DFT results

r²SCAN, from the Fermi surface run on SrSc2 [I4/mmm] finished: average plasma frequency = 2.55 eV
r2SCAN run on antiperovskite La3PbC finished: intraband plasma energy at the r2SCAN level = 2.95 eV, r2SCAN resistivity of a square wire of width 8 nm at 300 K = 121.1 μΩ cm, phonon-limited electrical resistivity at 77 K from the Ziman formula = 17.80 μΩ cm, Drude mean free time of electrons at 300 K from the r2SCAN functional = 5.7 fs, r2SCAN relative temperature coefficient of the electron-phonon resistivity, d(ln ρ)/dT, at 300 K = 0.362 % per K, r2SCAN electrical resistivity anisotropy ratio (max/min) = 1.00
r2SCAN run on TiCuGeAs [P4/nmm] finished: second-highest principal plasma energy divided by the highest = 1, flat-surface solar absorptance = 45 %, visible light transmission (VLT) at 10 nm film thickness = 21 %, −ε1/ε2 at 633 nm = 0.00, reflectivity at 633 nm = 49 %, 633 nm reflectivity contrast between light polarizations = 8 points
r2SCAN run on TlCu4S3 [P4/mmm], (102)-oriented surface finished: work function = 4.9 eV
r2SCAN run on Th3Cd2C [P4132] finished: cell volume per atom = 24 Å³ per atom
r2SCAN run on CaPdIn [P-62m] finished: shear modulus G = 23 GPa, modulus of elasticity in tension = 62 GPa
Meep, on r²SCAN+rVV10 run on Sc5GeTe4 [I4/m] finished: wire-grid polarizer extinction ratio at 365 nm = 20.4 dB, pass-axis transmittance of the wire grid at 365 nm = 68 %
r2SCAN run on CoHf6N4 [Cmcm] finished: cell volume per atom = 13 Å³ per atom
r2SCAN run on Y2SnTe [R-3m] finished: formation energy per atom = -1.3 eV per atom
r²SCAN+DMFT at 600 K with U = 6.6 eV and a fixed double counting run on Fe5B2 [C2/c], u: 6.6, double counting: fixed, bands: r2scan, kelvin: 600 finished: sensitivity of the electrical resistivity to a factor-of-ten decrease in the assumed scattering rate = 9 %, thermoelectric power factor S²σ of the paramagnetic phase at 600 K from DMFT = 0.1 μW/(cm K²), κel (DMFT, PM phase, T = 600 K) = 14.4 W/(m·K)
r²SCANh run on Ti3GeO8 [Cmmm] finished: theoretical band-gap energy = 2.9 eV
r2SCAN run on chalcopyrite CuAlS2, (102)-oriented surface finished: E_surf = 0.7 J/m²
HSE06 run on KSi6O2N7 [Cm] finished: theoretical minimum direct band gap = 5.97 eV, theoretical density = 2.95 g/cm³, ΔE vs. competing phases = 1 meV atom⁻¹
Boltzmann equation in r²SCAN run on Sr2LaBiO6 [P21/c] finished: off-diagonal share of the lattice thermal conductivity at 300 K from r2SCAN Boltzmann transport = 22.20 %, r2SCAN Boltzmann-transport lattice thermal conductivity anisotropy (highest/lowest direction) at 300 K = 1.17, smallest principal value of the lattice thermal conductivity tensor at 300 K calculated with the r²SCAN functional = 1.83 W/(m·K), average frequency-normalised phonon linewidth at 300 K (Boltzmann transport, r2SCAN) = 4.24 %, average lattice thermal conductivity at 300 K from the Boltzmann transport equation with r2SCAN = 1.97 W/(m·K)
r²SCAN with independent particles and HSE06's gap, where absorption reaches 1 per μm run on K3GaF6 [Fm-3m] (remark: 0.44 eV above the gap) finished: E(α = 1 μm⁻¹) = 8.74 eV
r²SCANh run on Sr2SiS4 [P21] (remark: without LO-TO splitting) finished: highest optical phonon frequency at Γ = 550 cm-1
HSE06 run on Mg2OSe [Pmmn] finished: theoretical minimum direct band gap = 3.62 eV, theoretical density = 3.96 g/cm³, ΔE vs. competing phases = 67 meV atom⁻¹
r2SCAN run on Li5Ni3N3 [P-62m] (remark: the magnetic order is undecided) finished: max. atomic moment = 0.09 μ_B, magnetization = 0.03 T, absolute spin polarisation at the Fermi level = 2 %, energy change from FM to the most stable non-FM ordering = -3 meV per magnetic atom
r²SCAN+rVV10 run on Mg2HgZn2Se5 [I-4m2] finished: total magnetic moment per atom = 0.0 Bohr magnetons per atom
r2SCAN run on ZnAlSbTe [R3m] finished: maximum directional lattice thermal conductivity at 300 K from the Boltzmann transport equation with r2SCAN = 16.13 W/(m·K)
r2SCAN run on ordered Mg0.5Zn0.5SiP2 [I-4] finished: formation energy per atom = -0.4 eV per atom
r²SCAN+rVV10 run on ZnBe2Te3 [Imm2], temperature: 300 finished: maximum directional lattice thermal conductivity at 300 K from the Boltzmann transport equation with r2SCAN = 25.44 W/(m·K), κL (avg., isotopically pure, 300 K, r2SCAN-BTE) = 23.87 W/(m·K), τ_4ph⁻¹/τ_tot⁻¹ for heat-carrying modes (r2SCAN-BTE, T = 300 K) = 8.0 %, κ-weighted median phonon MFP (r2SCAN, BTE, 300 K) = 164.2 nm, lattice thermal conductivity along the a axis at 300 K from the Boltzmann transport equation with r2SCAN = 19.02 W/(m·K), lattice thermal cond. κ_latt ∥ b (T = 300 K, r2SCAN, Boltzmann eq.) = 25.44 W/(m·K)
r2SCAN run on hexagonal Mn5Si3 finished: cell volume per atom = 13 Å³ per atom [experiment: volume = 12.38 Å³/atom (diffraction)]
r²SCAN+rVV10 run on GdH2Cl [R-3m] finished: cell volume per atom = 15 Å³ per atom
TASK run on Na2NbF7 [C2/c] finished: TASK-calculated energy separation between the lowest direct gap and the fundamental gap = 0.00 eV
r²SCAN+rVV10 run on cotunnite-type CaH2 [Pnma], (100) surface finished: E_surf = 0.7 J/m²
r2SCAN run on BaGa4O7 [C2/c], (100) surface finished: E_surf = 1.1 J/m²
r²SCAN+rVV10 run on Nd2SBr2 [R-3m], (0001)-oriented surface finished: work function = 4.1 eV
r2SCAN run on ZrPtGe [Pnma], (100)-oriented surface finished: E_surf = 2.1 J/m²
G0W0 from r²SCAN run on Mg3TeO6 [R-3], start: r²SCAN finished: lowest direct r2SCAN+G0W0 bandgap = 6.68 eV, offset of the smallest direct gap above the band gap in G0W0 starting from r2SCAN = 0.24 eV
G0W0 from r²SCAN, with spin-orbit coupling where it matters, averaged at 300 K, over all directions run on YTa3O9 [P21/m] finished: average hole effective mass (G0W0) = 2.80 m₀
G0W0 from r²SCAN run on Ti2TaCo [Fm-3m] finished: τe at 2 eV (G₀W₀) = 4.6 fs, electron λ_inel (2 eV, G₀W₀) = 1.0 nm, electron λ_inel (5 eV, G₀W₀) = 0.4 nm, hot-hole lifetime at 2 eV (G0W0) = 3.3 fs, hot-hole inelastic mean free path λh at 2 eV from one-shot GW = 0.8 nm